Calculated properties

We ran GGA-PBEsol on AlGaNAs [Cc, monoclinic] and found that its mean atomic volume is 15.8 Å3/atom.

When the scandium gallium aluminum nitride ScGaAlN3 [I4mm, tetragonal] (at 7.5 GPa) is calculated with PET-OMat-S (machine-learned potential), the direction-averaged lattice contribution to the thermal conductivity at room temperature is 5.533 W/(m K), the phonon thermal conductivity perpendicular to the c-axis at room temperature is 6.230 W/(m K), the κ_L,c(300 K) is 4.140 W/(m K) and the average κ_L at room temperature (isotopically pure) is 5.543 W/(m K).

We ran HSE on the Ti-Nb-W-Ag compound TiNbWAg [Pmmm, orthorhombic] (remark: doubtful: it includes the strain energy of another functional's geometry) and found that its formation enthalpy is 0.22 eV per atom.

When the Sr-Ca-Cu-Ga compound SrCaCuGa [Amm2, orthorhombic] is calculated with r²SCAN, the room-temperature resistivity is 33.6 micro-ohm cm.

When the nickel aluminum arsenide Ni6AlAs [P4/mmm, tetragonal] is calculated with PET-OMat-S (machine-learned potential) (remark: without LO-TO splitting), the ω_max(Γ) is 327 cm⁻¹.

When B19 TiAu [Pmma] (+1.5% biaxial strain in the (001) plane, other dimensions held) is calculated with LDA, the D(E) averaged from about 0.2 eV below to about 0.2 eV above E_F is 1.258 states/eV per atom, the ⟨v_F⟩ is 2.568 10⁵ m/s, the spin polarization near E_F is 4.51 % and the highest spin magnetic moment among all atomic sites is 0.392 μ_B. When unstrained TiAu (orthorhombic Pmma) is measured, the ordered moment is 0.15 μB (for Ti, neutron diffraction).

When W2Nb [Cmmm] is calculated with r²SCAN, the mass per unit volume is 15.46 g cm⁻³, the average distance from each atom to its closest neighbor is 2.760 angstrom, the a is 4.538 angstrom, the b-axis lattice constant is 13.61 angstrom, the lattice constant c is 3.205 angstrom and the average Nb-site bond length (8 nearest neighbors) is 2.785 angstrom.

When wurtzite AlAs [P63mc, hexagonal] (at 4 GPa) is calculated with MS2, the theoretical band gap is 2.07 eV. Measurements on AlAs (F-43m) at ambient pressure find a band gap of 2.16 eV.

We ran v2-sregTM on B4N3As [P3m1, trigonal] (+1.2% biaxial strain in the (0001) plane) and found that its theoretical band gap is 0.00 eV.

When Mg3Te2Se [Immm, orthorhombic] is calculated with r2SCAN+D3(BJ), the lowest Γ-point phonon frequency excluding acoustic modes (imaginary reported as negative) is 66.75 cm⁻¹.

When Sr2CuIn3 [Cm] (on the lattice of Sr2AuIn3) is calculated with GGA-PBEsol, the D(E) averaged from about 0.2 eV below to about 0.2 eV above E_F is 0.544 states/eV per atom, the unscreened plasma energy averaged over polarisation directions is 3.328 eV and the (ρλ)_avg over directions is 22.07 10⁻¹⁶ Ω m².

We ran optB88-vdW on the Sr-Cu-Zn compound SrCu3Zn2 [P6/mmm, hexagonal] and found that its theoretical band gap is 0.00 eV.

When Si5CGe4 [I-4m2, tetragonal] (at 3 GPa) is calculated with GGA-PBEsol (remark: without LO-TO splitting), the ω_max(Γ) is 531 cm⁻¹.

When the indium gallium arsenide InGa5As6 [P31m, trigonal] (-3% uniaxial strain along [11-20]) is calculated with DD-RSH-CAM, the theoretical min. direct gap is 1.012 eV.

We ran HSE on the barium hafnium titanium phosphide Ba3HfTi2P6 [C2/m, monoclinic] and found that its theoretical band gap is 0.00 eV.

When BeCdHgS3 [Cm] is calculated with GGA-PBEsol, the bulk modulus B is 69 GPa.

We ran PET-OMAD-S (machine-learned potential) on the zinc phosphide ZnP2 [I4122, tetragonal] and found that its lowest Γ-point phonon frequency excluding acoustic modes (imaginary reported as negative) is 94.46 cm⁻¹.

We ran r²SCAN on the hafnium zirconium titanium nitride HfZrTiN3 [P-3m1, trigonal] and found that its a is 3.161 angstrom, its lattice constant c is 15.38 angstrom, its mass per unit volume is 8.976 g cm⁻³ and its average distance from each atom to its closest neighbor is 2.205 angstrom.

We ran HSE on the tantalum cobalt germanide TaCoGe [P4/nmm, tetragonal] (+1.5% uniaxial strain along [001]) and found that its D(E) averaged from about 0.2 eV below to about 0.2 eV above E_F is 0.285 states/eV per atom, its strain energy E_s is 3.110 meV atom⁻¹ and its tension-positive uniaxial stress is 4.559 GPa.

When Ru4La4Si3Ge [I4mm, tetragonal] (at 1 GPa) is calculated with GGA-PBEsol, the lowest Γ-point phonon frequency excluding acoustic modes (imaginary reported as negative) is 85.59 cm⁻¹.

We ran r²SCAN on Sr2Au3Si [Pmm2] and found that its D(E) averaged from about 0.2 eV below to about 0.2 eV above E_F is 0.408 states/eV per atom, its unscreened plasma energy averaged over polarisation directions is 4.214 eV and its (ρλ)_avg over directions is 19.03 10⁻¹⁶ Ω m².

We ran GGA-PBEsol on MnHfN2 [P3m1] (on the lattice of ZnHfN2) and found that its theoretical band gap is 0.00 eV.

We ran PET-OMAD-S (machine-learned potential) on the Mo-Ru compound MoRu2 [P-6m2, hexagonal] and found that its formation enthalpy is 0.05 eV per atom.

When CdPb2S2Se [P-3m1, trigonal] is calculated with GGA-PBEsol, the m_h* (harmonic average over directions) is 0.499 m_e, the polycrystalline shear modulus in the Voigt-Reuss-Hill approximation is 25.04 GPa, the E_Hill is 66.53 GPa, the C11 is 93.34 GPa and the C12 is 50.33 GPa.

We ran r2SCAN+D3(BJ)+SOC on SrTa2O6 [C2/m] (+1.2% shear strain between [100] and [010]) and found that its strain energy E_s is 0.318 meV atom⁻¹ and its shear stress component is 0.585 GPa.

We ran GGA-PBEsol on Mg4ZnCd3In4 [P-43m] (remark: without LO-TO splitting) and found that its ω_max(Γ) is 205 cm⁻¹.

When the molybdenum hydride Mo2H [I41/amd, tetragonal] is calculated with GGA-PBEsol, the formation enthalpy is 0.06 eV per atom.

We ran MS1 on NaLiMgTe2 [P3m1] and found that its formation enthalpy is -1.04 eV per atom.

We ran AM05 on CGe2Si5 [I-42m, tetragonal] (remark: without LO-TO splitting) and found that its ω_max(Γ) is 666 cm⁻¹.

We ran r²SCAN on the Pd-Au-Zn compound PdAu3Zn4 [P4/mmm, tetragonal] and found that its D(E) averaged from about 0.2 eV below to about 0.2 eV above E_F is 0.262 states/eV per atom.

When Cs3RbAu2HCl [Pm] is calculated with GGA-PBEsol (remark: doubtful), the m_h* (harmonic average over directions) is 0.917 m_e.

When the Sr-Cu-Al compound SrCu2Al9 [P6/mmm, hexagonal] is calculated with GGA-PBEsol, the lowest Γ-point phonon frequency excluding acoustic modes (imaginary reported as negative) is -71.84 cm⁻¹.